compound & space group & system & theory & magnetic moment [μB/atom] & observed \\
\hline
Ag2GeMnS4 & #82 & - & HSE06 & 0.0 & - \\
BFe6GeSi & #174 & - & r²SCAN+rVV10 & 1.5 & - \\
ThCr2Si2-type Co2LaP2 & - & under 4 GPa & r2SCAN & 0.3 & Co2LaP2 (tetragonal, I4/mmm) at ambient pressure: saturation moment per atom = 0.156 μB (magnetic measurement) \\
Hf3MoCN3 & Pm-3m & - & r2SCAN & 0.2 & - \\
zinc blende MnTe & - & - & r2SCAN & 2.5 & - \\
SrHfCoAs2 & I-4m2 & - & PBEsol+SOC & 0.2 & - \\
Fe2MnSi & #225 & -1.5% uniaxial strain parallel to [001] & HSE06 & 2.4 & unstrained Fe2MnSi (Fm-3m): saturation moment per atom = 0.625 μB (isothermal magnetization at 100 K) \\
CeRbS2 & #166 & - & optB86b-vdW & 0.2 & - \\
AuFe4Zr & #216 & under biaxial strain of -1% in the (001) plane & HSE06 & 1.7 & - \\
GaGeMn & #129 & -2.4% uniaxial strain parallel to [100] & BEEF-vdW & 0.7 & unstrained GaGeMn (P4/nmm): net moment = 0.553 μB/atom (at 4.2 K, from the saturation magnetisation) \\
CrF3 & #167 & - & PBEsol+U & 0.8 & - \\
Fe2INaO6 & #146 & - & HISS & 0.0 & - \\
NiPt5Ti & #123 & - & PBEsol & 0.2 & - \\
ordered ReS1.25Se0.75 & #156 & in the W4S5Se3 lattice & EV93 & 0.2 & - \\
CrPt2W & #12 & - & HSE06 & 0.7 & - \\
CuAu-I-type MnPd & - & +1% uniaxial strain parallel to [001] & rSCAN & 0.0 & - \\